Simulation summary

r²SCAN predicts that RaSrSeTe [R3m] has a direction-averaged hole mass m_h (harmonic mean) of 0.498 m_e. OFR2 gives W2IrRh [Cmmm, no. 65] a cell volume per atom of 14.7 A^3/atom. PBEsol gives Hf3TaN4 [Pmm2, no. 25] (+2.25% [100] uniaxial strain) a cell volume per atom of 11.3 A^3/atom. r²SCAN+SOC gives TiNb5In2 [I4/mmm, no. 139] a density of electronic states g(E) within roughly 0.2 eV on either side of the Fermi level of 0.644 states/eV per atom. r²SCAN predicts that chalcopyrite magnesium silicon arsenide [I-42d, no. 122] (at 0.5 GPa) has a lattice parameter a of 5.905 Å, a lattice parameter c of 10.65 Å, a calculated density of 3.616 g cm⁻³, an average nearest-neighbour interatomic distance of 2.418 Å, a minimum first-shell distance around Si of 2.354 Å and a first-shell Si bond distance (max.) of 2.354 Å. Experiment gives MgSiAs2 (I-42d) at ambient pressure a = 5.908, c = 10.6 Å. HSE03 predicts that Sc4BiTe4 [C2/m, no. 12] has a calculated E_gap of 0.00 eV. LDA predicts that Zr2S [P63/mmc, no. 194] (-1.5% [0001] uniaxial strain) has a cell volume per atom of 19.2 A^3/atom. r²SCAN predicts that Ag2CuSbTe4 [I-42m, no. 121] has an E_form of -0.05 eV per atom.